Calculations on GePdSi (space group P4/nmm, no. 129) with MS-B86bl yield a volume per atom of 16.8 Å³ per atom. With SCAN, we obtain for TiC (titanium(IV) carbide) (space group P6<sub>3</sub>/mmc, no. 194) (pressure: 2 GPa) a volume per atom of 10.6 Å³ per atom. In experiments on TiC (Fm-3m) at ambient pressure, the volume is 10.13 Å³/atom (diffraction). With SevenNet-l3i5 (machine-learned potential), we obtain for B<sub>2</sub>MoNi (space group Pnma, no. 62) (remark: doubtful: it relaxed to a cell whose proportions differ from the given one's by over 8%) a bulk modulus B<sub>0</sub> of 302 GPa. Calculations on SrPbH2O2ClBr (space group P3m1) (-0.8% uniaxial strain along [11-20]) with GLLB-SC yield an electron effective mass of 0.61 mₑ. With N12, we obtain for F<sub>10</sub>Rb<sub>4</sub>TiV (space group C2/m, no. 12) a net magnetization of 0.19 μB per atom. With r2SCAN meta-GGA, we obtain for CdO (space group F-43m) a G<sub>VRH</sub> of 15.74 GPa, a Young's modulus (Voigt–Reuss–Hill average) of 45.04 GPa, a ΔE relative to the WZ phase of 14.47 meV atom⁻¹ and a Poisson's ratio ν<sub>H</sub> in the Hill approximation of 0.430. With HISS, we obtain for Fe<sub>2</sub>InMn (space group P4/mmm, no. 123) (remark: doubtful: it relaxed to a cell whose proportions differ from the given one's by over 8%) a volume per atom of 16.3 Å³ per atom. Calculations on B<sub>2</sub>NbW (space group Amm2, no. 38) with r2SCAN meta-GGA yield a mass density of 11.43 g cm⁻³, a nearest-neighbor distance averaged over all atoms of 2.115 Å, a lattice parameter a of 3.124 Å, a lattice parameter b of 3.230 Å, a lattice parameter c of 8.589 Å and an average distance from the Nb site to its 7 nearest neighbors of 2.401 Å.